Calculated properties

[optB88-vdW] tantalum phosphide (space group I41md, No. 109): calculated bandgap = 0.00 eV [measured: band gap 0 eV (metallic, no gap)]
[HSE03] Rb6BiAs (space group P4/mmm, No. 123): calculated bandgap = 0.37 eV